Simulation summary

NbZrGe2 (P-6m2, #187), under an applied pressure of 5 GPa by DFT (PBEsol) -> mean atomic volume 18.1 Å³/atom
C14H12N2S4 (P-1, #2) by r²SCAN+D3(BJ) -> mean atomic volume 10.9 Å³/atom
Ni2Si3 (P-4c2) by MACE-MPA-0 (machine-learned potential) -> mean atomic volume 12.6 Å³/atom
AlCuAg2 (P4/mmm, #123) by HISS (remark: doubtful: it relaxed to a cell whose proportions differ from the given one's by over 8%) -> mean atomic volume 15.4 Å³/atom
BiBa2KO5 (Immm, #71), (010) in-plane biaxial strain of -1.5% by MACE-MPA-0 (machine-learned potential) -> mean atomic volume 19.5 Å³/atom
As3N5 (C2/c, #15) by DFT (PBEsol) -> mean atomic volume 15.4 Å³/atom
cadmium monosulfide (CdS) (R3m, #160) by DFT-LDA -> mean atomic volume 24.1 Å³/atom [expt.: CdS (F-43m): volume 24.81 Å³/atom (diffraction)]
Cu5Ta3 (P4/mmm, #123) by EAM (force field) -> mean atomic volume 13.6 Å³/atom
Au5Cu3 (I4mm), at 2 GPa by DFT (PBEsol) -> mean atomic volume 14.8 Å³/atom
Sn4NbS8Se2 (P3m1, #156) by r²SCAN+rVV10 -> mean atomic volume 22.9 Å³/atom
Cu5Ti (F-43m, #216), +1% strain applied along the [110] axis by r2SCAN meta-GGA -> mean atomic volume 12.5 Å³/atom
Be4CsAs2P (C2/m, #12) by TM -> mean atomic volume 17.4 Å³/atom
Al2Ni2PtCu (Amm2, #38), +0.8% strain applied along the [001] axis by PET-OMat-S (machine-learned potential) -> mean atomic volume 12.8 Å³/atom
ZrCoSi (Pnma), -1.5% biaxial strain in the (100) plane by HSE06 hybrid DFT -> mean atomic volume 14.2 Å³/atom
Ta5ZrC4 (P3m1, #156) by MS1 -> mean atomic volume 13.5 Å³/atom
Mg2HgO3 (P2/m) by DFT-LDA -> mean atomic volume 10.9 Å³/atom
In3Ni2Co (P4/mmm, #123) by OFR2 -> mean atomic volume 14.8 Å³/atom
bismuth disulfide (BiS2) (C2/m, #12) by rev-vdW-DF2 -> mean atomic volume 23.9 Å³/atom
SnPb5Se6 (P-3m1, #164) by GFN1-xTB (tight binding) -> mean atomic volume 25.3 Å³/atom
Ni9Fe2Cr (P4/mmm, #123) by DFT-LDA -> mean atomic volume 10.3 Å³/atom
TeP2O6F2 (P-3, #147), (0001) in-plane biaxial strain of +2% by HSE06+D3 -> mean atomic volume 14.7 Å³/atom
B2 TiNi by r2SCAN meta-GGA -> mean atomic volume 13.4 Å³/atom [expt.: TiNi (P21/m): volume 13.64 Å³/atom (diffraction)]
Ga4Zn3PtSr2 (P-4m2, #115) by HSE06 hybrid DFT -> mean atomic volume 20.6 Å³/atom
strontium acetylide (SrC2) (P-1, #2), initial symmetry P-1, configuration 2 by DFT (PBEsol) -> mean atomic volume 18.6 Å³/atom [expt.: SrC2 (I4/mmm): volume 19.09 Å³/atom (diffraction)]